Computed values

FeNbS2Te2 (P-6m2) | LDA (remark: doubtful) | volume: 19.3 Å³ per atom
Os2Se3Te (P3m1, trigonal) | LDA | volume: 21.1 Å³ per atom
wurtzite copper(I) iodide (P63mc, hexagonal) | GGA-PBE (remark: without LO-TO splitting) | top optical phonon: 136 cm⁻¹ [lab value: CuI (F-43m): highest zone-centre phonon 133 cm⁻¹ (single crystal, 80 K, Raman)]
CGe7Si8 (Amm2, orthorhombic), uniaxially strained by +2% along [100] | GFN1-xTB (tight binding) | volume: 21.4 Å³ per atom
AgCuPdSn (F-43m, cubic) | r²SCAN | density of states within about 0.2 eV of the Fermi level: 0.316 states/eV per atom | mean Fermi velocity: 10.68 10⁵ m/s
15R-silicon carbide, +2.4% equibiaxial strain in (0001) | PET-OMAD-S+D3(BJ) (machine-learned potential) | energy relative to the unstrained cell: 20.49 meV/atom | mean in-plane stress, positive in tension: 12.83 GPa
SiO2 (silica) (Ima2, orthorhombic), +1.5% equibiaxial strain in (100) | GGA-PBE | theoretical smallest direct gap: 5.848 eV [lab value: unstrained SiO2 (P42/mnm): optical gap 8.75 eV (single crystal, 290 K, optical absorption threshold)]
chalcopyrite lithium thioindate | SCAN | theoretical band gap: 2.67 eV [lab value: LiInS2 (Pna21): band gap 3.56 eV (298 K)]